DFT results

With rigid-ion Morse (force field), we obtain for SnSiO4 (P2, no. 3) (remark: without LO-TO splitting) a highest zone-center phonon of 1005 cm⁻¹.
Calculations on LiBiSeTe (Pmn21, no. 31) (+1% uniaxial strain parallel to [001]) with PBEsol yield a hole mass (harmonic mean over directions) of 0.617 m_e, an energy relative to the unstrained cell of 0.266 meV/atom and a uniaxial stress, positive in tension of 0.373 GPa.
With GLLB-SC, we obtain for MgTe (Fm-3m) an electron effective mass of 0.26 electron masses.
Calculations on ScB2N3 (R32, no. 155) with rVV10 yield a density of 2.718 g/cm³, a mean distance to the nearest neighbour of 1.562 Å, a lattice constant a of 4.610 Å, a lattice constant c of 21.63 Å and a mean distance from the Sc site to its 3 nearest neighbours of 1.942 Å.
With PW91, we obtain for Hf2TiMoO8 (Cm, no. 8) (remark: doubtful: a missing or small moment may come from starting with too little spin, or none) a density of states within about 0.4 eV of the Fermi level of 0.454 states/eV per atom.
Calculations on Sn3As4 (P-43m) with revTPSS yield a calculated smallest direct gap of 0.763 eV.
Calculations on BaCrSb2 (I4/mmm) (-1.5% uniaxial strain along [001]) with SevenNet-0 (machine-learned potential) yield an energy relative to the unstrained cell of 0.698 meV/atom and a uniaxial stress, positive in tension of -0.506 GPa.
Calculations on PbSiGe2 (Cm, no. 8) (P1-ordered, unlike-pair fraction 50%) with r²SCAN yield a formation energy of 0.22 eV per atom.
With rigid-ion Morse (force field), we obtain for diopside (CaMgSi2O6) (C2/c) (-2% biaxial strain in the (001) plane) a volume of 10.9 Å³ per atom. As measured, unstrained CaMgSi2O6 (C2/c) has a volume of 10.98 Å³/atom (diffraction).
Calculations on Sr2PbTiO6 (P4/mmm) with PBEsol yield an elastic constant C33 of 283.2 GPa and an elastic constant C44 of 68.23 GPa.
With PBE, we obtain for Al4SbAs3 (P-43m, no. 215) ((001) plane strained biaxially by +1.5%) a lowest optical phonon at the zone centre (negative if imaginary) of 83.75 cm⁻¹.
With PBEsol, we obtain for a two-dimensional crystal of Sb4Se3Te3 (+4.5% in-plane biaxial strain) (remark: doubtful) an electron affinity of 4.92 eV.
With PBEsol, we obtain for W2STe3 (P-3m1, no. 164) (remark: doubtful: it includes the strain energy of another functional's geometry) a formation energy of -0.24 eV per atom.
With r²SCAN, we obtain for a sheet of V2O5 an electron affinity of 6.66 eV.
With PBE, we obtain for Ti3Ta3C4Si2 (P3m1, no. 156) ((0001) plane strained biaxially by +0.8%) a lattice constant a of 3.153 Å, a lattice constant c of 17.66 Å, a density of 8.636 g/cm³, a mean distance to the nearest neighbour of 2.249 Å, a shortest distance from Ta to its first shell of neighbours of 2.175 Å and a longest distance from Ta to its first shell of neighbours of 2.245 Å.
Calculations on HfZrN2 (P-6m2, no. 187) with LAK yield a volume of 12.1 Å³ per atom.